tetragonal CsN3 was studied in r2SCAN, where its calculated minimum direct band gap equals 4.65 eV.
Within Boltzmann equation in r²SCAN, Sn2MnLa6S14 [P3] (remark: without scattering by spins) is found to have a lattice thermal conductivity anisotropy κ_max/κ_min at 300 K (r2SCAN) of 1.15, a κ_lat along the lowest-conductivity axis (T = 300 K, r²SCAN) of 1.28 W/m·K and a Tr(κ_L)/3 at 300 K from DFT (r2SCAN) and the Boltzmann transport equation of 1.34 W/m·K.
monoclinic NbInO4 was studied in HSE06, where its calculated minimum direct band gap equals 4.94 eV.
AlNbIr2 [Fm-3m] was studied in r2SCAN, where its volume per atom equals 15.3 A^3/atom.
Within r2SCAN, Nb4Ta4Ti(101) [I4/mmm] is found to have a work function φ of 3.73 eV.
The (001) surface of KVO2(TeO4)·H2O [P21/c] was studied in r2SCAN, where its specific surface energy equals 0.28 J/m^2.
YRbAs4O12 [C2/c] was studied in r²SCAN+rVV10, where its theoretical density equals 4.36 g cm⁻³, its decomposition energy (negative if stable) equals 41 meV/atom and its cohesive energy (E_coh) equals 4.71 eV atom⁻¹.
Within r²SCAN, with independent particles, PtSc2 [Pnma] is found to have an imaginary part of the film's refractive index at 365 nm of 1.91 and a thin-film refractive index (n) at λ = 365 nm of 2.69.
In2Ag2GeS6 [Cc] was studied in r2SCAN, where its total magnetic moment per atom equals 0.00 μB per atom.
Within HSE06, InY3O6 [R-3] is found to have a calculated minimum direct band gap of 5.37 eV and a calculated E_g^SOC of 5.19 eV. In the lab, Y1.5In0.5O3 (alloy, Ia-3) shows a band gap of 4.7 eV (film, UV-vis transmission).
Within r2SCAN, Mo3V3Si2 [R32] is found to have a G of 139 GPa and a Young modulus of 350 GPa.
Zn2Ca3Li2P4 [C2/m] was studied in the Bethe-Salpeter equation for an X-ray absorption spectrum (on r²SCAN's bands) (remark: at one of P's 2 sites), where its σ_abs at the first P K-edge XAS peak (BSE) equals 0.17 Mb.
ordered Mg0.8Hg0.2S [R3m] was studied in r2SCAN, where its lattice thermal conductivity along the most conductive direction at 300 K (BTE, r2SCAN) equals 9.06 W/m·K.
CrLi3O4 [Pmn2_1] was studied in r²SCAN+U, where its largest atomic magnetic moment equals 0.79 μ_B, its spontaneous magnetization equals 0.14 T and its energy gain of the FM state over the most stable alternative spin configuration equals 1 meV per magnetic atom.
ZnBe2Te3 [Cc] was studied in strained cells' stresses (r²SCAN), where its input longitudinal modulus for the AMSET calculation equals 103 GPa.
Within BSE on r²SCAN, CsPN2 [Cmce] is found to have a nitrogen K-edge XANES linear dichroic signal of 2.09 Mb and an energy of the first N K-edge peak below the conduction band minimum (BSE) of -0.2 eV.
Within r2SCAN, Sn5Cu3Ba2(211) [Ibam] is found to have a work function φ of 3.59 eV.
Na5AsSe4Br2 [Amm2] was studied in HSE06, where its calculated minimum direct band gap equals 2.22 eV.
Within r²SCAN+rVV10, the (10-10) surface of YInO3 [P63cm] is found to have a specific surface energy of 1.41 J/m^2.
Within r²SCAN+rVV10, ordered TlTe0.75Se0.25 [I4/mcm] is found to have an E_form of -0.28 eV atom⁻¹.
Within r2SCAN, β-Si3N4 [P6_3/m] is found to have an electron DOS mass of 0.76 m_0, a hole density-of-states effective mass of 1.76 m_0, a smallest vertical gap to the next band up among states near the conduction band edge of 0.21 eV, an electron effective mass in the lightest direction of 0.22 m_0, an effective electron mass m_n* in the direction of largest mass of 1.48 m_0 and a splitting between the spin-up and spin-down conduction band minima of 0.00 eV. Experimentally, Si3N4 (amorphous) has an electron mass of 0.5 m_e (film, approximate value).
Within HSE06, GaCo4AgSe8 [F-43m] is found to have a calculated minimum direct band gap of 1.44 eV.
Within PBEsol, Ti6C5(0001) [P-3m1] is found to have a specific surface energy of 1.87 J/m^2.
The (11-20) surface of Ba3MgIr2O9 [P63/mmc] was studied in r2SCAN, where its work function φ equals 4.55 eV.
Within r²SCAN+DMFT at 600 K with a fixed double counting, Ga4Fe3 [C2/m] is found to have a relative change in ρ at one-tenth of the assumed scattering rate of 3 %, a DMFT-calculated S²/ρ in the PM phase at 600 K of 0.0 μW/(cm K²) and an electronic thermal conductivity at 600 K from DMFT of 7.04 W/m·K.
Within r2SCAN, MgTm2Ge2 [P4/mbm] is found to have an avg. imaginary dielectric constant from band-to-band transitions (800–2500 nm) of 17.2, an average 700–1350 nm optical absorption per particle volume for a small spherical nanoparticle in water of 5.2 μm² per μm³ and an average 400–700 nm optical absorption per particle volume for a small spherical nanoparticle in water of 11.2 μm² per μm³.
Within Meep, on r²SCAN, Ba4Bi3O11 [Amm2] is found to have a 365 nm extinction ratio as a wire-grid polarizer of 5.5 dB and a TM transmittance of the wire-grid polarizer at 365 nm of 80 %.
Be2CuCa2P3 [P6_3/mmc] was studied in r²SCAN+rVV10, where its E_form equals -0.89 eV atom⁻¹.
Within HSE06, BiLa3O7 [Cmcm] is found to have a calculated VBM–CBM gap of 2.93 eV.
Within r2SCAN, HgAgF6 [P-1] is found to have a volume per atom of 14.9 A^3/atom.
ScSi(110) [Pnma] was studied in r2SCAN, where its work function φ equals 3.78 eV.
Within r2SCAN, the (301) surface of Nb2MoB2 [P4/mbm] is found to have a specific surface energy of 3.44 J/m^2.